Simulation summary

## Hf4Nb4InSn (Cmmm)
r2SCAN meta-GGA results
remark: without LO-TO splitting
highest Γ-point phonon frequency: 222 1/cm

## CsAuCuTe2 (Cmme)
DFT (PBEsol) results
remark: without LO-TO splitting
highest Γ-point phonon frequency: 196 1/cm

## rhombohedral Cd3 Mg1 S4 (R3m), -4.5% biaxial strain parallel to (101̄0)
PET-OMAD-S (machine-learned potential) results
remark: without LO-TO splitting
highest Γ-point phonon frequency: 379 1/cm

## trigonal In1 S1 Sb1 Se2 (P3m1), +4.5% [112̄0]/[11̄00] shear strain
r2SCAN+D3(BJ) results
remark: without LO-TO splitting
highest Γ-point phonon frequency: 240 1/cm

## stannite Cu₂ZnGeS₄ (I4̄2m), -1.5% biaxial strain in (001), no Poisson relaxation
DFT (PBEsol) results
remark: without LO-TO splitting
highest Γ-point phonon frequency: 386 1/cm

## anti-ReO3 Cu₃N
rev-vdW-DF2 results
remark: without LO-TO splitting
highest Γ-point phonon frequency: 648 1/cm
experiment: Cu3N (cubic anti-ReO3, Pm-3m): highest zone-centre phonon 629.1 cm⁻¹ (film, FTIR reflectivity and transmissivity)

## ZrWV2 (Fm-3m)
MACE-MPA-0 (machine-learned potential) results
remark: without LO-TO splitting
highest Γ-point phonon frequency: 210 1/cm

## rhombohedral As4 Se3 (R3̄m), 4.5 GPa
DFT-LDA results
remark: without LO-TO splitting
highest Γ-point phonon frequency: 266 1/cm